Calculated properties

Compound & Symmetry & Case & Functional & Remark & Result & expt. \\
\hline
PtSSe & Cm & sheet, 1 layer & HSE06+BSE & - & electron–hole binding energy of the lowest direct excitonic state 0.605 eV; optical gap (lowest bright exciton) 1.852 eV & - \\
BiO$_{8}$Pd$_{6}$ & Fm-3m & neutral Vac$_\text{O}$, cell size N$_{atoms}$ = 30 & DFT-HSE06 & - & N(E) within ~0.4 eV of E$_{F}$ 0.166 states/eV per atom & - \\
AgCu$_{7}$ & I4/mmm & (100) slab, 5.5 Å slab & DFT-PBEsol & - & N(E) within ~0.2 eV of E$_{F}$ 0.315 states/eV per atom & - \\
Y3Ru2Zn & P4/mmm & (110) surface, 7.2 Å film & DFT-HSE06 & - & calculated E$_{gap}$ 0.00 eV & - \\
D019 WCo3 & P63/mmc & - & DFT-r2SCAN & - & mean atomic volume 11.4 Å3/atom & volume = 11.69 Å³/atom (diffraction) \\
PdNiF6 & R-3 & Cu substituting for Ni, 1 in 4 & DFT-HSE06 & doubtful & calculated width of the largest electronic gap close to E$_{F}$ 2.325 eV; calculated HOMO-LUMO energy gap ΔE$_{HL}$ 2.325 eV; net spin magnetisation per cell 5 Bohr magnetons; largest atomic spin magnetic moment 1.769 Bohr magnetons & - \\
AgCu$_{5}$ & Amm2 & (010) slab, 3.9 Å slab & HISS & - & calculated E$_{gap}$ 0.00 eV & - \\
alpha′-Ag$_{3}$In & Pm-3m & Nb$_\text{Ag}$, 1 in every 24 substituted & PBEsol+DMFT & - & maximum PM-phase persistent d-shell moment 0.297 Bohr magnetons; max. d-shell μ$_{inst}$ 1.879 Bohr magnetons & - \\
RuSiTa & P2$_{1}$/m & (010) slab, 3.7 Å slab & DFT-HSE06 & - & calculated E$_{gap}$ 0.00 eV & bulk RuSiTa (Ima2): band gap = 0 eV (a metal, no gap) \\
Al$_{4}$CoTi & Amm2 & - & DFT-r2SCAN & - & unit-cell parameter a 3.823 angstrom; unit cell dimension b 3.926 angstrom; unit-cell edge length c 11.41 angstrom & - \\
C$_{2}$N$_{3}$Ti$_{8}$ & C2/m & (110) slab, 15.3 Å slab & DFT-HSE06 & - & N(E) within ~0.2 eV of E$_{F}$ 0.427 states/eV per atom & - \\
Ni$_{2}$Sn$_{3}$ & R-3c & - & MACE-MPA-0 (machine-learned potential) & doubtful: the cell is unstable against strain in DFT & elastic stiffness c11 68.86 GPa; elastic stiffness c12 76.81 GPa; elastic stiffness c13 69.46 GPa; elastic stiffness c33 105.7 GPa; elastic stiffness c44 37.56 GPa & - \\